Formula  Symmetry  Case  Functional  Calculated smallest direct gap [eV]  lab value
SrAl2S4 (strontium thioaluminate)  I422  +0.8% biaxial strain parallel to (110)  QSGW  6.036  -
MgHg3S2Te2  Pm  -  MN15  1.474  -
Ba2AuAs  Fm-3m  -  HSE06  1.256  -
beta-YPS  C2/m  -  LDA  4.803  -
SnZrS3Se  Cm  -  HSE06+D3(BJ)  1.249  -
half-Heusler HfPdSn  F-43m  +2.4% biaxial strain parallel to (111)  TASK  1.645  -
S (elemental sulfur)  P3221  uniaxial [0001] strain of +1.5%  TASK  2.958  -
Ga3AlBSb5  Imm2  -  HSE06  0.571  -
Cs2BiOF5  I4mm  -  evGW0@r2SCAN  5.605  -
RbCdP  P63/mmc  -  HSE06  0.929  -
GaS (gallium monosulfide)  R-3m  +1.12% shear, axes [1-100] and [0001]  r2SCAN+D3(BJ)  2.090  GaS (3-layer polytype, R-3m): band gap 2.55 eV (film, room-temperature photoluminescence)
Ca2Ga2Se5 (calcium gallium selenide)  P-3m1  -  GW (G0W0@r2SCAN)  1.388  -
MnPtO3 (manganese platinum oxide)  R-3  -  PBEsol  0.876  -
TiSi2C3  P3m1  uniaxial [0001] strain of -2%  GW (G0W0@r2SCAN)  2.060  -
MgGa2O4 (magnesium gallium oxide)  Cmcm  -  PBEsol  2.954  -
RbKLi2Se2  P4mm  +1.5% biaxial strain in the (110) plane  HSE06  3.269  -